We ran PBEsol on ZnCdGa4O8 [C2/m] (+3.6% shear strain between [001] and [010]) (remark: doubtful) and found that its average electronic part of the relative permittivity is 4.713 and its orientationally averaged refractive index in the long-wavelength limit is 2.171.
We ran r2SCAN+D4 on SrCu2O2 [I4_1/amd] (+1.6% uniaxial strain along [110], other dimensions held) (remark: doubtful: the differences between the cells may be largely numerical noise or rounding) and found that its average electronic part of the relative permittivity is 5.538.
We ran PET-OMat-S (machine-learned potential) on SnGe4 [Imma] (remark: without LO-TO splitting) and found that its highest phonon wavenumber at q = 0 (without LO–TO splitting) is 260 1/cm.
We ran HSE06 on Li4H2O2BrCl [Pm] and found that its calculated E_gap is 5.16 eV.
We ran HSE06 on Rb2PbF2Cl2 [I4/mmm] and found that its formation energy per atom is -2.18 eV per atom.
When AgAl [P4_2/mmc] is calculated with r²SCAN, the a is 5.844 angstrom, the cell parameter along the c axis is 3.843 angstrom, the crystal density is 6.824 g/cm3 and the mean NN distance is 2.796 angstrom.
We ran SevenNet-0 (machine-learned potential) on Ca3SiO [Imma] and found that its formation energy per atom is -1.49 eV per atom.
When Hg3CdSe2Te2 [Pmm2] is calculated with Stillinger-Weber (force field), the shear modulus (VRH average) is 17.92 GPa, the E_Hill is 47.66 GPa, the Voigt-Reuss-Hill Poisson ratio ν_VRH is 0.330, the isotropic aggregate V_P is 3.047 km s⁻¹, the v_t (polycrystal) is 1.536 km s⁻¹ and the Debye temperature (elastic) is 163.6 K.
We ran PET-OMat-S (machine-learned potential) on MnRuNiAl [F-43m] and found that its average volume per atom is 12.9 Å³/atom.
When Sc2AlF9 [P-3m1] (-0.8% biaxial strain in the (0001) plane) is calculated with PBEsol, the average volume per atom is 14.5 Å³/atom.
When barium aluminum niobate [Fm-3m] (at 3 GPa) is calculated with HISS+SOC, the calculated E_gap is 5.22 eV.
When YBi3S4Se2 [Pm] is calculated with PET-OMAD-S+D3(BJ) (machine-learned potential), the formation energy per atom is -0.84 eV per atom.
When Sr2CdSe3 [Immm] is calculated with TM, the formation energy per atom is -1.55 eV per atom.
When Pt2Si [I4/mmm] (-1.2% biaxial strain in the (100) plane) is calculated with HSE06, the average volume per atom is 15.2 Å³/atom. In experiments on unstrained Pt2Si (I4/mmm), the volume is 15.49 Å³/atom (diffraction).
We ran MS2 on PtZn2Cu [Cmmm] and found that its formation energy per atom is -0.34 eV per atom.
When rhombohedral dibismuth tritelluride [R-3m] (at 3 GPa) is calculated with r2SCAN+D3(BJ), the lowest Γ-point phonon frequency excluding acoustic modes (imaginary reported as negative) is 44.60 1/cm, the direction-averaged lattice contribution to the thermal conductivity at 300 K is 2.735 W/(m·K), the lattice contribution to the thermal conductivity normal to the c axis at 300 K is 3.063 W/(m·K), the κ_L,c(300 K) is 2.080 W/(m·K) and the direction-averaged lattice contribution to the thermal conductivity at 300 K with every element isotopically pure is 2.763 W/(m·K). Experiment gives Bi2Te3 (R-3m) a thermal conductivity of 1.45 W/(m K) (p-type). Experiment gives Bi2Te3 (R-3m) at ambient pressure a thermal conductivity of 1.45 W/(m K) (single crystal, in the basal plane) and a thermal conductivity of 1.01 W/(m K) (single crystal, along c, lattice part).
We ran PET-OMAD-S (machine-learned potential) on AgCu2Al [P-6m2] and found that its formation energy per atom is -0.03 eV per atom.
When Hg2SnSiP4 [I-4] is calculated with r²SCAN, the calculated E_gap is 0.78 eV.
We ran PBEsol on MoGa2Al [I4/mmm] and found that its N(E) within ~0.2 eV of E_F is 0.860 states/eV per atom, its mean carrier speed at the Fermi energy is 3.018 10⁵ m/s, its polarization-averaged intraband plasma energy is 4.412 eV, its Drude plasma frequency for light polarized in the basal plane is 3.901 eV, its ħω_p,c is 5.288 eV and its ⟨ρλ⟩ (orientational average) is 10.23 10⁻¹⁶ Ω m².
When ScHfTaO6 [P4_2nm] (+1.5% uniaxial strain along [100]) is calculated with r²SCAN, the cell parameter along the c axis is 9.464 angstrom, the crystal density is 7.615 g/cm3, the mean NN distance is 2.015 angstrom, the minimum first-shell coordination distance d_min of Sc is 2.106 angstrom, the first-shell Sc bond distance (max.) is 2.125 angstrom and the mean transverse normal strain is -0.560 %.
When Hf3Co4Zn [R-3m] is calculated with r²SCAN (remark: without LO-TO splitting), the highest phonon wavenumber at q = 0 (without LO–TO splitting) is 222 1/cm.
We ran PBEsol on SrLa2SnO6 [R3] and found that its shear modulus (VRH average) is 44.14 GPa, its E_Hill is 116.1 GPa, its second-order elastic constant C11 is 209.3 GPa, its second-order elastic constant C12 is 114.1 GPa and its second-order elastic constant C13 is 70.01 GPa.
When BaSrZr2O6 [Imm2] is calculated with HSE06, the average volume per atom is 14.3 Å³/atom.
We ran PET-OMAD-S (machine-learned potential) on YIn2AlN4 [I-4] and found that its average volume per atom is 14.6 Å³/atom.